| Crystal | Space group | System | Theory | Remark | Result | experimental value |
|---|---|---|---|---|---|---|
| CdPo | F-43m | - | DFT-HSE06 | - | calculated direct gap E<sub>g</sub>^dir 0.18 eV | - |
| CaZr<sub>2</sub>CoNiBi<sub>2</sub>Sb | P3m1 | temperature: 300 | Boltzmann equation in PET-MAD, on a structure that the potential relaxed and DFT didn't | - | relative coherence contribution to the lattice thermal conductivity at room temperature (BTE, machine-learned potential) 2.00 %; four-phonon scattering fraction for heat-carrying phonons at room temperature (BTE, MLIP) 5.0 %; phonon mean-free-path at a normalised accumulated thermal conductivity of 0.5 at room temperature (Peierls–Boltzmann equation, ML interatomic potential) 39.4 nm; κ<sub>lat</sub> (a axis, 300 K, MLIP-BTE) 5.80 W/mK; κ<sub>L</sub> along b at room temperature (BTE, MLIP) 5.80 W/mK; lattice thermal conductivity along the c axis at room temperature (BTE, MLIP) 2.62 W/mK | - |
| YBiO3 | P4/nmm | - | r2SCAN+rVV10 | - | calculated E<sub>gap</sub> 0.48 eV | YBiO3 (defective fluorite-type cubic, Fm-3m): smallest direct gap 3.6 eV (film, spectroscopic ellipsometry and optical transmission) |
| Ba<sub>2</sub>AuP | Fm-3m | temperature: 600, bands: hse06, carriers: electrons, doping: 19 | AMSET without the carriers' screening of phonons (r2SCAN's bands fitted to HSE06's, with spin-orbit coupling) | - | n-type Seebeck coefficient S (10¹⁹ cm⁻³, 600 K, AMSET) -355 μV/K; (S²σ)_max (n-type, T = 600 K, AMSET) 46.9 μW/(cm K²); n-type PF_max at 600 K (AMSET, best axis) 46.9 μW/(cm K²); thermoelectric power factor (PF) anisotropy ratio, best/worst axis, with electron doping optimised for the best axis (AMSET, T = 600 K) 1.0; zT_max (n-type, 600 K, assumed κ<sub>lat</sub>) 1.35 | - |
| RbBaSb | P63/mmc | - | DD-RSH-CAM with spin-orbit coupling | - | calculated difference between the lowest direct and fundamental band gaps (E<sub>dir</sub> − E<sub>g</sub>) in DD-RSH-CAM 0.30 eV | - |
| Be2GeSiN4 | Pmn21 | - | DFT-HSE06 | - | calculated direct gap E<sub>g</sub>^dir 5.88 eV; calculated band gap in the presence of spin-orbit coupling 5.88 eV; D<sub>calc</sub> 4.18 g cm⁻³; formation energy with respect to competing phases 0 meV/atom | - |
| Ta<sub>2</sub>VRe<sub>2</sub> (103) | I4/mmm | - | DFT-r2SCAN | - | work function 4.46 eV | - |
| NaGeTe2 | P2/m | (111) surface | DFT-r2SCAN | perhaps lowered by a distortion | γ<sub>surf</sub> 0.19 J/m² | - |
| Ta2WMo3 | Amm2 | - | Ziman's formula (on r2SCAN's electron-phonon coupling, with PBEsol's spin-orbit correction) | - | temperature coefficient of the phonon-limited resistivity at room temperature (r2SCAN, with any spin-orbit correction) 0.375 % per K | - |
| BaLaNb<sub>2</sub>O<sub>3</sub>N<sub>3</sub> | P1 | - | DFT-HSE06 | - | static k value 50.1 | - |
| KZnAl<sub>2</sub>P<sub>3</sub> | Ama2 | - | DFT-r2SCAN | - | D<sub>calc</sub> 2.69 g cm⁻³; formation energy with respect to competing phases 78 meV/atom; energy of cohesion 3.42 eV per atom | - |
| Cu<sub>3</sub>CoRh<sub>2</sub>O<sub>6</sub> | C2/m | - | r2SCAN+U | - | bulk elastic modulus 186 GPa | - |
| PbSn<sub>2</sub>O<sub>6</sub> | P2<sub>1</sub>/c | - | DFT-HSE06 | - | calculated direct gap E<sub>g</sub>^dir 1.74 eV; calculated band gap in the presence of spin-orbit coupling 1.74 eV | - |
| MoO<sub>3</sub> | R3c | temperature: 300 | r2SCAN+U | - | maximum directional κ<sub>L</sub> at room temperature from the r2SCAN+U phonon Boltzmann transport equation 5.64 W/mK; r2SCAN+U BTE mean phonon thermal conductivity at room temperature neglecting phonon-isotope scattering 5.69 W/mK; four-phonon contribution to the total scattering rate of heat-carrying phonons at room temperature (BTE, r2SCAN+U) 9.0 %; r2SCAN+U BTE phonon MFP at 50% thermal conductivity accumulation at room temperature 10.7 nm; lattice thermal conductivity along the a axis at room temperature from the Boltzmann transport equation with r2SCAN+U 5.64 W/mK; κ<sub>lat</sub>,b (300 K, BTE, r²SCAN+U) 5.64 W/mK | - |
| LiSn<sub>2</sub>As<sub>2</sub> | R-3m | - | DFT-r2SCAN | - | electrical resistivity at 300 K 83.2 uOhm cm | - |
| LiMgCuGa | F-43m | - | DFT-r2SCAN | - | ΔH<sub>f</sub> -0.10 eV per atom | - |